First-principles data

At the rigid-ion Morse (force field) level, tetragonal Mg₂GeO₄ (I4/mmm) (remark: without LO-TO splitting) shows a highest-frequency Γ mode without LO–TO splitting of 850 cm⁻¹. In experiments on Mg2GeO4 (Fd-3m), the highest zone-centre phonon is 777 cm⁻¹ (powder, Raman). According to DFT-LDA, NiGe2F6 (C2/m) (remark: doubtful: it includes the strain energy of another functional's geometry) has a ΔHf of -2.02 eV/atom.